Simulation summary

With HSE06, we obtain for NbAuPd in Cmme an atomic volume of 17 Å^3/atom. With LDA, we obtain for Ir2Ag in I4/mmm a mean density of states in a window of roughly ±0.2 eV centred on E_F of 0.880 states/eV per atom and an average band velocity magnitude at E_F of 3.718 10⁵ m/s. Calculations on Tl3Ga3SeS2Te3 in P1 (at 2 gigapascals) with PET-OMAD-S+D3(BJ) (machine-learned potential) yield a lowest Γ-point phonon frequency excluding acoustic modes (imaginary reported as negative) of 25.26 cm^-1. Calculations on HgTe in P3221 with r²SCAN yield a lowest Γ-point phonon frequency excluding acoustic modes (imaginary reported as negative) of 20.64 cm^-1. With GGA-PBEsol, we obtain for CaIn2TiO6 in R3 an effective mass of electrons of 0.43 m_0. With r²SCAN, we obtain for K2TlInCl8 in I-4 (at 2 gigapascals) a cell length a of 6.740 Å, a length of lattice vector c of 14.56 Å, a ρ of 3.420 g/cc, an average distance from each atom to its closest neighbor of 2.525 Å, a minimum first-shell distance around In of 2.381 Å and a distance from In to its farthest first-shell neighbor of 2.381 Å. Calculations on cubic Mg2Si (under biaxial strain of +3% in the (110) plane) with B3LYP yield an atomic volume of 23 Å^3/atom. In experiments on unstrained Mg2Si (Fm-3m), the volume is 21.22 Å³/atom (diffraction). With optB88-vdW, we obtain for NbS in P-6m2 a mean density of states in a window of roughly ±0.2 eV centred on E_F of 0.651 states/eV per atom and an average band velocity magnitude at E_F of 5.353 10⁵ m/s. Calculations on In7P2AsSb4 in R3m with PET-OMAD-S (machine-learned potential) yield an atomic volume of 31 Å^3/atom. Calculations on Ga3AlPAs3 in Amm2 (+1.5% biaxial strain in the (001) plane) with r²SCAN yield an atomic volume of 23 Å^3/atom. Calculations on BaHBr2 in P2/m with N12 yield a theoretical band-gap energy of 4.8 eV. With PET-OMat-S (machine-learned potential), we obtain for Sr3Zn3BiAs2H3 in R3 a lowest Γ-point phonon frequency excluding acoustic modes (imaginary reported as negative) of 58.61 cm^-1. Calculations on GaAl3N3P in Amm2 with GGA-PBEsol yield a Debye temperature (elastic) of 668.4 K. Calculations on HgPbF6 in R-3 with r²SCAN (remark: without LO-TO splitting) yield a highest Γ-point phonon frequency of 520 cm^-1. Calculations on Ga5Al2P3Sb4 in R3m (-3% biaxial strain in the (0001) plane) with r²SCAN yield a total energy per atom referenced to zero strain of 21.77 meV/atom and a mean in-plane stress σ_∥ (positive = tensile) of -4.853 GPa. With r²SCAN, we obtain for Ti2Ge2O7 in C2/m (using the Ti2Si2O7 cell parameters) (remark: doubtful: it relaxed to a cell whose proportions differ from the given one's by over 8%) a lowest Γ-point phonon frequency excluding acoustic modes (imaginary reported as negative) of -168.5 cm^-1. With LDA, we obtain for ZrNbSe4 in I-4m2 (-1.5% uniaxial strain along [001], other dimensions held) a mean density of states in a window of roughly ±0.2 eV centred on E_F of 0.365 states/eV per atom, a total energy per atom referenced to zero strain of 1.340 meV/atom and a tension-positive uniaxial stress of -1.232 GPa. With WC, we obtain for Nb3Bi in Pm-3n an atomic volume of 19 Å^3/atom. Calculations on NaBiSn2O6 in Imm2 with r²SCAN yield a theoretical direct band gap of 3.480 eV. Calculations on Ni2CuAl in P4/mmm with GGA-PBEsol yield an orientation-averaged ρλ product of 18.52 10⁻¹⁶ Ω m², a ρ_0λ within the basal plane of 23.34 10⁻¹⁶ Ω m², a ρ_0λ along c of 13.10 10⁻¹⁶ Ω m², a ν_H of 0.294, a longitudinal wave speed c_L in a polycrystal of 6.326 km/s and a polycrystalline shear wave velocity of 3.418 km/s. With GGA-PBEsol, we obtain for HgGa4As4S in R3m a theoretical direct band gap of 0.221 eV. Calculations on Li2TlAsBr6 in R-3 with r²SCAN (remark: without LO-TO splitting) yield a highest Γ-point phonon frequency of 275 cm^-1. Calculations on Mg3VO4 in P2/c (under biaxial strain of -2.4% in the (100) plane) with r²SCAN yield a net magnetic moment μ of 0.0 μB/atom. Calculations on BaSrRhNiO6 in F-43m with HSE06 yield a B_0 of 143 GPa. With rVV10, we obtain for BiSb3P4O4 in P1 a polycrystalline shear wave velocity of 1.960 km/s and a Debye temperature (elastic) of 233.2 K. Calculations on Ti4AgAl5 in P4/mmm with GGA-PBEsol yield an elastic modulus C33 of 156.3 GPa, an elastic modulus C44 of 98.60 GPa, a ν_H of 0.281, a longitudinal wave speed c_L in a polycrystal of 6.630 km/s, a polycrystalline shear wave velocity of 3.659 km/s and a Debye temperature (elastic) of 483.6 K. Calculations on Cd2GeO4 in I-42m with r²SCAN yield a lowest Γ-point phonon frequency excluding acoustic modes (imaginary reported as negative) of 88.52 cm^-1, a mean high-frequency relative permittivity of 3.481, a zero-frequency electronic refractive index (directional average) of 1.866 and a linear birefringence (e-ray index minus o-ray index) of -0.038. With r²SCAN, we obtain for MgCdZn4Se2Te4 in C222 a cell length a of 6.075 Å, a b-axis lattice constant of 18.42 Å, a length of lattice vector c of 6.074 Å, a ρ of 5.210 g/cc, an average distance from each atom to its closest neighbor of 2.600 Å and a minimum first-shell distance around Zn of 2.517 Å. With MACE-MPA-0 (machine-learned potential), we obtain for La2AgP2O in C2/m a Hill shear modulus of 31.26 GPa, a modulus of elasticity (Hill average) of 82.45 GPa, a ν_H of 0.319, a longitudinal wave speed c_L in a polycrystal of 4.403 km/s, a polycrystalline shear wave velocity of 2.270 km/s and a Debye temperature (elastic) of 273.6 K. Calculations on Nb6CN5 in R32 with WC yield a mean density of states in a window of roughly ±0.4 eV centred on E_F of 0.333 states/eV per atom. With GGA-PBEsol, we obtain for Mg4ZnO5 in R-3m (-1.6% biaxial strain in the (0001) plane) a total energy per atom referenced to zero strain of 6.116 meV/atom and a mean in-plane stress σ_∥ (positive = tensile) of -6.514 GPa. Calculations on YRh3Ga2 in P6/mmm with GGA-PBEsol yield a Hill shear modulus of 85.85 GPa, a modulus of elasticity (Hill average) of 219.6 GPa, an elastic modulus C11 of 263.1 GPa, an elastic modulus C12 of 90.88 GPa, an elastic modulus C13 of 119.3 GPa and an elastic modulus C33 of 321.4 GPa.